Calculated properties

Crystal, Space group, experimental value, Theory, Static dielectric constant κ
B20 RuGe, P2₁3, -, r2SCAN0, 35.5
rhombohedral B2 In1 O6 Y1, R3̄, -, r2SCANh, 10.7
triclinic K4 Mn1 O4, P1̄, -, "r2SCAN, with HSE06's ε∞", 7.8
defect chalcopyrite ZnGa₂Te₄, I4̄, -, r2SCAN+rVV10, 11.6
cubic Ag3 Ta1 Te4, P4̄3m, -, r2SCAN+rVV10, 7.2
tetragonal Ca2 Ge7 O16, P4̄b2, -, DFT-HSE06, 9.3
orthorhombic Ga2 Ge1 N4 Zn1, Pmn2₁, -, DFT-r2SCAN, 10.0
monoclinic Co1 Mg2 Nb2 O8, C2/c, -, "r2SCAN+U, with HSE06's ε∞", 15.7
MgBeSn2As4, I-4, -, B3LYP, 13.0
tetragonal Hf1 O4 Zn2, P4₁22, -, r2SCAN0, 13.9
ternary skutterudite Ge₃Ir₂S₃, R3̄, -, r2SCAN+rVV10, 16.7
monoclinic Cd2 Se3 Te1 Zn2, C2, -, r2SCANh, 9.8
rhombohedral Ba3 Lu4 O9, R3, -, r2SCAN+rVV10, 25.6
trigonal Ga1 In1 O6 Te1, P321, -, DFT-r2SCAN, 11.6
orthorhombic Bi₂SiO₅, Cmc2₁, static permittivity 30 (orthorhombic), PBE0, 34.2
Ba4SrO5, R-3m, -, r2SCANh, 39.2
SrAl2As2O7, R32, -, DFT-HSE06, 6.9
Ca2Hf7O16, R-3, -, DFT-HSE06, 17.9
orthorhombic Mg1 O5 Zn4, Cmc2₁, -, r2SCANh, 7.7
trigonal I1 K1 O6 Pb1, P312, -, DFT-HSE06, 7.9
trigonal Al1 Si1 Te3, P3̄1m, -, r2SCAN+rVV10, 13.3
MgGeO₃ ilmenite, -, "MgGeO3 (Pbca): static permittivity 6.8 (polycrystal, microwave dielectric measurement)", DFT-r2SCAN, 10.2
K2CoV2O7, P-421m, -, "r2SCAN+U, with HSE06's ε∞", 6.5
triclinic La3 Mo2 O10, P1, -, "r2SCAN+U, with HSE06's ε∞", 23.8
triclinic Li3 Nb3 O12 Te1, P1, -, DFT-r2SCAN, 31.7
cubic Ba2 Bi1 O6 Sc1, Fm3̄m, -, r2SCANh, 24.9
tetragonal Ge1 O5 Sr3, I4cm, -, DFT-r2SCAN, 21.2
tetragonal Ca2 Cl1 Fe1 O3, P4/nmm, -, "r2SCAN, with HSE06's ε∞", 54.5
orthorhombic Ca3 Ga4 O9, Cmm2, -, r2SCAN+rVV10, 10.3
SrTi2O5, Pnma, -, r2SCANh, 17.7
Dy2(SeO4)3, Pbcn, -, DFT-HSE06, 6.3
cubic Ba1 Co1 Cs1 F6, F4̄3m, -, r2SCAN+U, 12.7